Calculated properties

Compound; Space group; Case; Theory; Remark; Result; experimental value
ordered Ga0.5Al0.5Sb; P-4m2, #115; pressurized to 2 GPa; PBE; without LO-TO splitting; highest optical phonon frequency at Γ 329 cm-1; -
ordered Hf0.25Zr0.75Se2; I-42m, #121; -; SCAN; doubtful: it includes the strain energy of another functional's geometry; formation enthalpy -1.23 eV per atom; -
CuGa5Se8; F-43m, #216; -; LDA; -; formation enthalpy -0.45 eV per atom; -
tetragonal SRO; I4/mcm, #140; +0.5% (001) biaxial strain; PBEsol; -; average volume per atom 11.9 Å³ per atom; unstrained SrRuO3 (Pnma): volume = 12.08 Å³/atom (diffraction)